{"compound": "palmierite-type strontium orthovanadate", "system": "calcium-on-strontium substitution (6-fold site), 1 of 12 replaced", "method": "DFT (r2SCAN)", "unit-cell edge length a [angstrom]": 5.608, "lattice parameter c [angstrom]": 20.01, "mean dopant-site bond length (CN = 6) [angstrom]": 2.484, "atomic volume change ΔΩ/Ω_0 [%]": -0.578}
{"compound": "MnFeSi2", "space_group": "P4/mmm", "system": "Co substituting for Fe, 1 in 8", "method": "DFT (r2SCAN)", "unit-cell edge length a [angstrom]": 3.885, "lattice parameter c [angstrom]": 2.738, "mean dopant-site bond length (CN = 8) [angstrom]": 2.397, "atomic volume change ΔΩ/Ω_0 [%]": 0.001}
{"compound": "cubic calcium fluoride", "system": "tantalum-on-calcium substitution, 1 of 8 replaced", "method": "DFT (r2SCAN)", "unit-cell edge length a [angstrom]": 5.414, "mean dopant-site bond length (CN = 8) [angstrom]": 2.297, "atomic volume change ΔΩ/Ω_0 [%]": -1.377}
{"compound": "strontium metasilicate", "space_group": "Pm-3m, #221", "system": "titanium-on-strontium substitution, 1 of 8 replaced", "method": "DFT-PBEsol", "unit-cell edge length a [angstrom]": 3.647, "atomic volume change ΔΩ/Ω_0 [%]": -0.362}
{"compound": "SrCaMgPSb", "space_group": "Cmc21", "method": "hybrid DFT (HSE06)", "unit-cell edge length a [angstrom]": 4.419, "lattice constant b [angstrom]": 16.82, "lattice parameter c [angstrom]": 7.701, "crystal density [g/cc]": 3.535, "average nearest-neighbor distance [angstrom]": 2.802, "mean interatomic distance between antimony and its 8 nearest neighbouring atoms [angstrom]": 3.192}
{"compound": "ordered AlP0.2Sb0.8", "space_group": "R3m, #160", "system": "lead-on-aluminum substitution (site 1 of 5), 1 of 20 replaced", "method": "DFT (r2SCAN)", "unit-cell edge length a [angstrom]": 4.309, "lattice parameter c [angstrom]": 52.40, "mean dopant-site bond length (CN = 4) [angstrom]": 2.849, "atomic volume change ΔΩ/Ω_0 [%]": 1.842}
{"compound": "α-diplatinum silicide", "system": "silver-on-silicon substitution, 1 of 8 replaced", "method": "DFT (r2SCAN)", "unit-cell edge length a [angstrom]": 4.056, "lattice parameter c [angstrom]": 5.736, "mean dopant-site bond length (CN = 8) [angstrom]": 2.624, "atomic volume change ΔΩ/Ω_0 [%]": 1.850}
{"compound": "BaRhCu2", "space_group": "R3m", "method": "DFT (r2SCAN)", "unit-cell edge length a [angstrom]": 4.320, "lattice parameter c [angstrom]": 16.17, "crystal density [g/cc]": 7.004, "average nearest-neighbor distance [angstrom]": 2.613, "minimum interatomic distance [angstrom]": 2.502}
{"compound": "Rb2CaZnF6", "space_group": "Fm-3m", "system": "O substituting for F, 1 in 24", "method": "DFT (r2SCAN)", "unit-cell edge length a [angstrom]": 8.552, "mean dopant-site bond length (CN = 2) [angstrom]": 2.146, "atomic volume change ΔΩ/Ω_0 [%]": 0.437}
{"compound": "RhPt2", "system": "film with its surfaces parallel to the (001) planes, roughly 12 angstroms thick", "method": "DFT-PBEsol", "unit-cell edge length a [angstrom]": 3.870, "lattice constant b [angstrom]": 3.870, "average nearest-neighbor distance [angstrom]": 2.705, "z_max − z_min of the atomic positions [angstrom]": 9.633}
{"compound": "MgRuGa2", "space_group": "P21/c, #14", "method": "DFT (r2SCAN)", "unit-cell edge length a [angstrom]": 5.267, "lattice constant b [angstrom]": 7.414, "lattice parameter c [angstrom]": 8.313, "crystal density [g/cc]": 6.691, "average nearest-neighbor distance [angstrom]": 2.559, "∠(a, c) of the conventional cell [deg]": 125.9}
{"compound": "Cs2Cd2OSe2", "space_group": "C2/m, #12", "system": "phosphorus-on-selenium substitution, 1 of 8 replaced", "method": "DFT (r2SCAN)", "unit-cell edge length a [angstrom]": 13.49, "lattice constant b [angstrom]": 4.406, "lattice parameter c [angstrom]": 8.257, "mean dopant-site bond length (CN = 3) [angstrom]": 2.577, "atomic volume change ΔΩ/Ω_0 [%]": 0.041}
{"compound": "ordered ZnGe0.5Si0.5N2", "space_group": "I-4, #82", "system": "indium-on-germanium substitution, 1 of 4 replaced", "method": "DFT (r2SCAN)", "unit-cell edge length a [angstrom]": 4.511, "lattice parameter c [angstrom]": 8.697, "mean dopant-site bond length (CN = 4) [angstrom]": 2.097, "atomic volume change ΔΩ/Ω_0 [%]": 2.553}
{"compound": "Hf2Ti3Rh", "space_group": "R-3m, #166", "system": "cobalt-on-rhodium substitution, 1 of 4 replaced", "method": "DFT (r2SCAN)", "unit-cell edge length a [angstrom]": 5.544, "lattice parameter c [angstrom]": 12.02, "mean dopant-site bond length (CN = 6) [angstrom]": 2.471, "atomic volume change ΔΩ/Ω_0 [%]": -1.023}
{"compound": "Zr4SiC2", "space_group": "Cmcm", "system": "B substituting for C, 1 in 8", "method": "DFT (r2SCAN)", "unit-cell edge length a [angstrom]": 3.458, "lattice constant b [angstrom]": 11.27, "lattice parameter c [angstrom]": 11.73, "mean dopant-site bond length (CN = 6) [angstrom]": 2.398, "atomic volume change ΔΩ/Ω_0 [%]": 0.884}
{"compound": "Zn6S5Se", "space_group": "Cm, #8", "system": "bromine-on-sulfur substitution (site 3 of 5), 1 of 15 replaced", "method": "DFT (r2SCAN)", "unit-cell edge length a [angstrom]": 6.721, "lattice constant b [angstrom]": 3.881, "lattice parameter c [angstrom]": 19.17, "mean dopant-site bond length (CN = 4) [angstrom]": 2.662, "atomic volume change ΔΩ/Ω_0 [%]": 3.027}
{"compound": "Mn2HfWO8", "space_group": "Cmmm, #65", "system": "sulfur-on-oxygen substitution (next to 2 Mn and 1 W), 1 of 16 replaced", "method": "DFT-PBEsol", "remark": "not the ground state", "unit-cell edge length a [angstrom]": 6.708, "lattice constant b [angstrom]": 6.959, "lattice parameter c [angstrom]": 6.029, "mean dopant-site bond length (CN = 3) [angstrom]": 2.256, "atomic volume change ΔΩ/Ω_0 [%]": 4.139}
{"compound": "Zr5Sb3", "space_group": "P63/mcm, #193", "experiment": "a = 8.405, c = 5.764 Å (hexagonal Mn5Si3-type, powder XRD Rietveld refinement)", "method": "DFT (r2SCAN)", "unit-cell edge length a [angstrom]": 8.486, "lattice parameter c [angstrom]": 5.790}
{"compound": "Sc2ZnN", "space_group": "Cmcm", "method": "DFT (r2SCAN)", "unit-cell edge length a [angstrom]": 3.181, "lattice constant b [angstrom]": 17.02, "lattice parameter c [angstrom]": 4.450, "crystal density [g/cc]": 4.668, "average nearest-neighbor distance [angstrom]": 2.313, "minimum interatomic distance [angstrom]": 2.202}
{"compound": "SrNiGe3", "space_group": "I4mm, #107", "method": "DFT (r2SCAN)", "unit-cell edge length a [angstrom]": 4.363, "lattice parameter c [angstrom]": 9.976}
{"compound": "Bi4Ta2O11", "space_group": "P-1, #2", "system": "phosphorus-on-oxygen substitution (site 4 of 11), 1 of 22 replaced", "method": "hybrid DFT (HSE06)", "unit-cell edge length a [angstrom]": 6.728, "lattice constant b [angstrom]": 7.632, "lattice parameter c [angstrom]": 10.10, "mean dopant–nearest-neighbour distance [angstrom]": 2.566, "atomic volume change ΔΩ/Ω_0 [%]": 1.926}
{"compound": "C14 TaCo2", "space_group": "P63/mmc", "system": "Mo substituting for Ta, 1 in 12", "method": "DFT (r2SCAN)", "unit-cell edge length a [angstrom]": 4.777, "lattice parameter c [angstrom]": 7.774, "mean dopant-site bond length (CN = 16) [angstrom]": 2.812, "atomic volume change ΔΩ/Ω_0 [%]": -0.183}
{"compound": "UAu2Al2", "space_group": "Cmme", "method": "DFT-PBEsol", "remark": "not the ground state", "unit-cell edge length a [angstrom]": 5.996, "lattice constant b [angstrom]": 6.066, "lattice parameter c [angstrom]": 10.49, "crystal density [g/cc]": 11.94, "average nearest-neighbor distance [angstrom]": 2.642, "minimum interatomic distance [angstrom]": 2.440}
{"compound": "La2Ir3CoSi4", "space_group": "P-4m2, #115", "method": "DFT (r2SCAN)", "unit-cell edge length a [angstrom]": 4.087, "lattice parameter c [angstrom]": 10.36}